formula; space group; system; functional; result; measured
rock-salt YS; Fm-3m; +2% uniaxial strain along [110], other dimensions held; PBE; computed band gap 0.00 eV; unstrained YS (Fm-3m): band gap 0 eV (a metal, no gap)
Au; I4/mmm; -; r²SCAN; "density of states within about 0.2 eV of the Fermi level 0.270 states/eV per atom; mean Fermi velocity 14.31 10⁵ m/s; Drude plasma energy (mean over directions) 9.143 eV; Drude plasma energy (in the basal plane) 9.154 eV; Drude plasma energy (along c) 9.122 eV; resistivity times mean free path, ρλ (mean over directions) 8.554 10⁻¹⁶ Ω m²"; Au (Fm-3m): plasma energy 9 eV (Drude, interband term separate), plasma energy 9.03 eV (Drude fit by eye to infrared optical constants), plasma energy 9.03 eV (by Drude fit to optical constants)
AlB2-type B2Hf; -; -; PBEsol; volume 9.7 Å³/atom; volume 9.90 Å³/atom (diffraction)
NbW3; P4/mmm; -; vdW-DF2; computed band gap 0.00 eV; -
hexagonal close-packed Re; -; -; r²SCAN; volume 14.7 Å³/atom; volume 14.71 Å³/atom (diffraction)
NiCuAl; I4mm; -; BLYP; energy of formation -0.33 eV/atom; -
rock-salt CTa; -; -; PBE; volume 11.2 Å³/atom; volume 11.04 Å³/atom (diffraction)
cubic BN; F-43m; -2.4% uniaxial strain along [110]; GW (G₀W₀@PBE); computed band gap 5.82 eV; unstrained BN (zincblende, F-43m): band gap 6.4 eV (300 K, indirect)
trigonal Al2AsGa2P3; P3m1; -; LDA; energy of formation -0.48 eV/atom; -
zinc-blende InP; F-43m; -; GLLB-SC; hole mass (harmonic mean over directions) 0.181 m_e; hole mass 0.4 m_e (298 K)
cubic AlAuGa; F-43m; 1 + 1 superlattice; PET-OMAD-S (machine-learned potential); elastic Debye temperature 190.1 K; -
rhombohedral Al4C3; -; +2.4% uniaxial strain along [0001]; PBEsol; volume 11.7 Å³/atom; unstrained Al4C3 (R-3m): volume 11.42 Å³/atom (diffraction)